Within GGA-PBEsol, LiTaRuGe (space group F-43m) is found to have an elastic constant C44 of 126.3 GPa, a Poisson's ratio (Hill average) of 0.302, a longitudinal speed of sound in a polycrystal of 5.318 km/s, a transverse speed of sound in a polycrystal of 2.834 km/s and an elastic Debye temperature of 392.7 K.

Al₅Cu (space group Pmmm) was studied in HSE, where its volume equals 16 Å³ per atom.

AgNiY (space group Cmcm) was studied in r²SCAN, where its phonon-limited resistivity at 300 K equals 24 μΩ cm.

Within PET-OMat-S (machine-learned potential), AuPt₂Sc₃ (space group P4/mmm) is found to have a volume of 19 Å³ per atom.

As measured, unstrained Bi2Se3 (rhombohedral, R-3m) has a highest zone-centre phonon of 174 cm⁻¹ (Raman spectroscopy). Within DFT-LDA, rhombohedral Bi2Se3 (space group R-3m) (-3% uniaxial strain along [0001]) (remark: without LO-TO splitting) is found to have a highest zone-center phonon of 179 cm⁻¹.

Within CAM-B3LYP, Ga₂GeTe (space group I4̄2d) is found to have a volume of 27 Å³ per atom.

Within GGA-PBEsol, Y2SbO2 (space group I4/mmm) is found to have a volume of 19 Å³ per atom.

Hg₄SSe₂Te (space group R3m) was studied in Stillinger-Weber (force field) (remark: without LO-TO splitting), where its highest zone-center phonon equals 330 cm⁻¹.

SnSi9 (space group R3m) was studied in HSE, where its electron effective mass equals 0.27 electron masses.

Within r²SCAN, V3In (space group Cmmm) is found to have a density of 7.232 g/cm³, a mean distance to the nearest neighbour of 2.544 Å, a lattice constant a of 3.210 Å, a lattice constant b of 4.516 Å, a lattice constant c of 8.478 Å and a mean distance from the In site to its 14 nearest neighbours of 3.000 Å.

CaSrCl₄ (space group P4/mmm) was studied in r²SCAN, where its volume equals 27 Å³ per atom.

SnTiO₄ (space group I4₁/amd) was studied in PBEsol+DMFT, where its largest lasting moment of a d shell in the paramagnet equals 0.044 μB and its largest instantaneous moment of a d shell equals 1.216 μB.

Within MACE-MPA-0 (machine-learned potential), PbNb₅ (space group Cmmm) is found to have a formation energy of 0.1 eV per atom.

Al₄NbHf (space group F4̄3m) was studied in GGA-PBEsol, where its lowest optical phonon at the zone centre (negative if imaginary) equals 134.0 cm⁻¹, its electron-phonon coupling constant λ equals 0.292 and its electrons' mean free path at 300 K equals 8.675 nm.

CdCu₂I₄ (space group I4̄2m) was studied in rMS-RPBEl, where its electron effective mass equals 0.28 electron masses.

Within HSE03, BeCu2Cl4 (space group I-42m) is found to have a volume of 21 Å³ per atom.